* Ti3ZnC (P63/mmc): HSE06 hybrid DFT calculated band gap Eg 0.00 eV
* AgVO3 (R-3): PBE0 calculated band gap Eg 3.66 eV
* MgHgSi₂As₄ (I4̄), on the lattice of MgHgSi2P4: HSE06 hybrid DFT calculated band gap Eg 1.90 eV
* GaAlN₂ (R3m), -0.5% uniaxial strain along [11-20]: r2SCAN meta-GGA calculated band gap Eg 3.19 eV
* BaYAg₄ (C2/m): DFT (PBEsol) calculated band gap Eg 0.00 eV
* TiNbSe4 (P2/m), -2% biaxial strain in the (001) plane: HSE06+D3(BJ) calculated band gap Eg 0.00 eV
* CoSbS (Pmn2₁), on the lattice of CoAsS: HSE06 hybrid DFT (remark: doubtful) calculated band gap Eg 0.68 eV; vs measured: unstrained CoSbS (Pbca): band gap = 0.69 eV (polycrystal, Arrhenius slope of the intrinsic resistivity above 700 K)
* V₃S₂ (I4/mmm): HSE12s calculated band gap Eg 0.00 eV
* Fe₆ZnGe (P4/mmm): DFT (PBEsol) calculated band gap Eg 0.00 eV
* Sn₆Se₂TeS₃ (C2): HSE06 hybrid DFT calculated band gap Eg 0.00 eV
* AlSiS (R3̄m), at 4 GPa: optB88-vdW calculated band gap Eg 0.84 eV
* ScGaZnO₄ (R3m), +1.5% biaxial strain in the (0001) plane, other dimensions held: HSE06 hybrid DFT calculated band gap Eg 4.12 eV